Simulation summary

compound, space group, case, functional, calculated band gap [eV], measured
KCaF3, Pm-3m, -, RPBE, 6.21, KCaF3 (Pnma): band gap 10.86 eV
Ba2NCl, R-3m, -, HSE06@PBE, 2.05, -
AgNCO, R3m, -, AM05, 1.88, -
YNi2Si2, "I4/mmm, #139", at the lattice parameters of YPd2Si2, GGA-PBEsol, 0.00, -
NbTaW2, "Cmm2, #35", -, r²SCAN, 0.00, -
YScGaN3, "P3m1, #156", -, PBEsol0, 2.48, -
famatinite-type InGa3N4, -, -, HSE06@PBE, 2.11, "In0.25Ga0.75N (alloy, wurtzite, P63mc): band gap 2.71 eV (film, spectroscopic ellipsometry)"
Mo2AsP, "P-6m2, #187", at the lattice parameters of Ta2AsP, r²SCAN, 0.00, -
HfMg2B6, "R-3m, #166", -, GGA-PBEsol, 0.00, -
cristobalite-type BAsO4, I-4, +1% biaxial strain in the (001) plane, HSE06, 6.70, -
NaNCS, "R3m, #160", -, GGA-PBEsol, 3.65, -
rhombohedral KNbO3, "R3m, #160", external pressure of 6 GPa, GGA-PBEsol, 1.92, -
InAl2N3, I-4m2, -, PBE0@PBE, 3.58, -
HfNiGe, "F-43m, #216", under biaxial strain of -2.4% in the (001) plane, GW (G₀W₀@PBEsol), 1.03, -
Be, "P6_3/mmc, #194", uniaxial [0001] strain of -1.2%, LDA, 0.00, "unstrained Be (P63/mmc): band gap 0 eV (a metal, no gap)"
rock salt CaO, -, -, HSE03, 5.04, band gap 7.0 eV